formula & space group & system & measured & functional & calculated band gap [eV] \\
\hline
Sb2AsTe & R-3m & - & - & DFT-LDA & 0.00 \\
Ti2Co3Ga & R-3m & on the lattice of Sc2Co3Ga & - & DFT (PBEsol) & 0.00 \\
TiPd2 & I4/mmm & +3% [100] uniaxial strain, lateral dimensions fixed & - & DFT (PBEsol) & 0.00 \\
Ba3Lu2Se6 & I4/mmm & - & - & hybrid DFT (HSE06) & 2.03 \\
MoSi2-type Au2Al & I4/mmm & - & Au2Al (phase not stated): band gap 0 eV (metallic, no gap) & sX-LDA & 0.00 \\
Mg6TiO8 & Fm-3m & +1% [001] uniaxial strain & - & hybrid DFT (HSE06) & 5.53 \\
brannerite-type zinc metavanadate & C2/m & -2% [001] uniaxial strain & unstrained ZnV2O6 (C2/m): band gap 2.09 eV (powder, diffuse reflectance) & HSE12 & 3.99 \\
Ga5NAs4 & Imm2 & - & - & DFT (r2SCAN) & 0.00 \\